Task: estimate the LDA result for rhombohedral Cu4CaAs2 [R-3m].
Answer: calculated band gap Eg 0.00 eV

Q: What does HSE06 give for cubic zinc fluoride (ZnF2) [Fm-3m]?
A: The cell volume per atom is 10.5 Å³/atom.
In experiments on ZnF2 (P42/mnm), the volume is 11.55 Å³/atom (diffraction).